First-principles data

europium(II) sulfide (Fm3̄m), (001) slab, 11.4 Å thick film | DFT (PBEsol) | largest spin moment on one atom: 6.575 μB
Mg₃CdF₈ (Pmmm), neutral Mg-site vacancy (VMg) (site 3 of 3), supercell of 36 atoms | DFT (PBE) | largest spin moment on one atom: 0.249 μB
orthorhombic lanthanum dititanate (Cmc2₁), vanadium replacing Ti (site 2 of 2), on 1 of 8 sublattice sites | DFT (r2SCAN) (remark: doubtful) | largest spin moment on one atom: 0.682 μB
Ba2SbVO6 (Fm-3m) | DFT (PBEsol) | largest spin moment on one atom: 1.781 μB
SiGe (P-1), Co substituting for Si (next to 1 Ge and 3 Si), 1 in 16 | DFT (r2SCAN) | largest spin moment on one atom: 0.943 μB
Li₄Co₃OF₈ (Cm) | r²SCAN+rVV10 | largest spin moment on one atom: 2.622 μB
rock-salt RbBr (Fm-3m), neutral Br vacancy, 32-atom cell | DFT (PBE) | largest spin moment on one atom: 0.009 μB
PaS₂ (Fm3̄m) | hybrid DFT (HSE06) | largest spin moment on one atom: 0.775 μB
α-silicon nitride, C replacing N (CN) (site 4 of 4), on 1 of 16 sublattice sites | DFT (r2SCAN) | largest spin moment on one atom: 0.390 μB
HfTi2VO8 (P-1) | DFT (r2SCAN) | largest spin moment on one atom: 0.966 μB
TaTiO₄ (Cmmm), (010) slab, 3.4 Å thick film | DFT (PBE) | largest spin moment on one atom: 0.581 μB
CoCuAl₂ (P4/mmm), (110) slab, 6.1 Å thick film | DFT-LDA (remark: doubtful) | largest spin moment on one atom: 0.001 μB
TiIrBr₆ (C2), isolated sheet, 1L nanosheet | DFT-LDA | largest spin moment on one atom: 0.742 μB
EuSrAsI (R3m) | DFT (PBEsol) | largest spin moment on one atom: 6.600 μB
Mn₃Sn (P6₃/mmc) | DFT-LDA | largest spin moment on one atom: 1.817 μB [lab value: ordered moment 3 μB (for Mn, by neutron diffraction)]
potassium chromite (C2/m) | mBJ | largest spin moment on one atom: 2.731 μB
Al₈P₇As (R3m), neutral Al-site vacancy (VAl) (site 5 of 8), supercell of 48 atoms | r²SCAN+D3(BJ) | largest spin moment on one atom: 0.319 μB
ReAg₂Cl₆ (R3̄), isolated sheet, 1L nanosheet | DFT-LDA | largest spin moment on one atom: 2.052 μB
Zn18Te17Cl (R3m) | DFT (PBE) (remark: doubtful) | largest spin moment on one atom: 0.015 μB
tungsten diselenide (P6₃/mmc), neutral antisite Se on the W sublattice (SeW), (0001)-oriented, in-plane biaxial strain of -1.2%, supercell size 24 atoms | DFT-LDA | largest spin moment on one atom: 0.000 μB
spinel magnesium indium oxide, neutral In-site vacancy (VIn), supercell of 28 atoms | DFT (r2SCAN) | largest spin moment on one atom: 0.418 μB
Na3VO4 (I-42m), Mo substituting for V, 1 in 4 | DFT (PBEsol) (remark: doubtful) | largest spin moment on one atom: 0.301 μB
PbSnTe2 (R-3m), neutral Te-on-Pb antisite, 28-atom cell | DFT (PBEsol) | largest spin moment on one atom: 0.001 μB
LaYNb₂O₈ (C2), Mo replacing Nb (MoNb) (site 1 of 2), on 1 of 4 sublattice sites | DFT (PBEsol) (remark: doubtful) | largest spin moment on one atom: 0.715 μB
Y₂TaNbO₈ (P2), N replacing O (NO) (site 3 of 4), x_N = 6.25% | DFT (r2SCAN) (remark: doubtful) | largest spin moment on one atom: 0.532 μB
GeTi₂VO₈ (Cmm2) | mBJ | largest spin moment on one atom: 0.879 μB
FeNiI₄ (P2₁/m), isolated sheet, 1L nanosheet | DFT-LDA | largest spin moment on one atom: 3.293 μB
beta-ruthenium tetraphosphide, neutral P-site vacancy (VP) (site 2 of 6), supercell of 30 atoms | DFT (r2SCAN) | largest spin moment on one atom: 0.135 μB
cubic MnZrF6 (Fm-3m) | DFT (PBEsol) | largest spin moment on one atom: 4.571 μB
ZnCr2S4 (I41/amd) | DFT (r2SCAN) | largest spin moment on one atom: 2.770 μB
LiCrPBr (P3m1), (11-20) surface, 5.3 Å film | HSEsol | largest spin moment on one atom: 3.541 μB
calcite-type nickel(II) carbonate | DFT (PBE) | largest spin moment on one atom: 1.555 μB [lab value: ordered moment 1.9 μB (for Ni, at 4.5 K, by neutron diffraction, on a powder)]